First-principles data

| compound | symmetry | system | method | result | measured |
|---|---|---|---|---|---|
| BeBi2O9TaV | Cm, #8 | - | r²SCAN+rVV10 | mass density 8.22 g/cm3; energy relative to competing phases 128 meV atom⁻¹; cohesive energy of the solid 5.72 eV per atom | - |
| TaTe2 (tantalum ditelluride) | Cmc2_1, #36 | - | optB86b-vdW | magnetization M 0.00 μB per atom | - |
| Rb2BiInS4 | P2/c | - | HSE06 | calculated energy band gap 2.65 eV | - |
| SrSc2O4 | Pnma | - | r²SCAN (on a learned potential's structures, which DFT didn't relax again where its forces were small, with any size correction from that potential's own relaxations) | activation barrier for interstitial hydrogen migration in three dimensions 1 eV | - |
| Al11As27Mg8Sn8 | I-4, #82 | Al-site Ge | the study of a defect (r²SCAN+rVV10, against HSE06's band edges) | ΔH_f of the defect at E_F = E_VBM + E_g/2 in its most favorable growth limit -0.65 eV | - |
| Bi8Ge3O18 | P1, #1 | - | r²SCAN | K_0 57 GPa | - |
| N2ScTi | Fd-3m, #227 | - | r²SCAN | formation enthalpy -2.07 eV per atom | - |
| Ni2ZnSn2 | P-3m1 | (11-20) surface, no spin | r²SCAN | workfunction 4.53 eV | - |
| β-lead(II) oxide | - | - | HSE06 | calculated smallest direct gap 3.14 eV | PbO (P4/nmm): smallest direct gap 2.84 eV (300 K, optical absorption) |
| KPTe2Y2 | P-3m1, #164 | - | r²SCAN+rVV10 | G-modulus 30 GPa; elastic modulus 74 GPa | - |
| InSe (indium monoselenide) | R-3m, #166 | H interstitial | r²SCAN+rVV10, against HSE06's band edges | donor energy level below the bottom of the conduction band 0.59 eV; acceptor charge transition level referenced to the VBM 0.97 eV; trap depth of the deepest defect level, relative to the nearest band edge 0.59 eV; E_f(H_i⁺, E_F = E_VBM) 0.90 eV | - |
| Ni2PdPt6 | P-31m, #162 | - | r²SCAN | G-modulus 84 GPa; elastic modulus 227 GPa | - |
| SrFeO4 (strontium ferrate(VI)) | P2_1/c, #14 | - | r²SCAN | magnetization M 0.00 μB per atom | - |
| Cs2Mg2S3 | C2/m | - | HSE06 | calculated energy band gap 3.87 eV | - |
| wurtzite-derived Mg2N3Sb | - | - | r²SCAN | calculated energy band gap 1.98 eV | - |
| Al3BC | R3m, #160 | - | r²SCAN | atomic volume 12.2 Å^3/atom | - |